First-principles data

| Formula | Space group | Method | Result | expt. |
|---|---|---|---|---|
| trigonal tellurium | P3121 | r²SCAN+rVV10 | EFG V_zz (Te) -60.0 ×10²¹ V/m²; electric field gradient asymmetry η at the tellurium nucleus 0.34 | field gradient asymmetry = 0.64 (for Te, at 4.2 K, by Mössbauer spectroscopy, on a single crystal) |
| TlInAs2O7 | P-1 | r2SCAN | number of 6s electrons per thallium atom in filled states 1.9; occupied Tl 6s band center relative to the valence band maximum -1.95 eV; number of 6p electrons per thallium atom in filled states 0.4; occupied Tl 6p band center relative to the valence band maximum -2.27 eV; number of 5s electrons per indium atom in filled states 0.5; occupied In 5s band center relative to the valence band maximum -5.69 eV | - |
| Cu4ZnFeGe2S8 | Amm2 | r²SCAN shifted to the HSE06 gap | n_∞ 2.80; electronic dielectric constant 7.82; index of refraction at 589 nm 3.51; double refraction at long wavelengths 0.101; refractive-index anisotropy at 589 nm 0.216; direct-transition absorption onset at α = 1 × 10⁴ cm⁻¹ 1.89 eV | - |
| Mg3Ga2Cl8 | C2/m | r²SCAN+rVV10 shifted to the HSE06 gap | refractive index n along [010] at λ = 589 nm 1.84; refractive index n in the crystallographic c direction at λ = 589 nm 1.84; index of refraction for 589 nm light polarized perpendicular to the bc-plane 1.87 | - |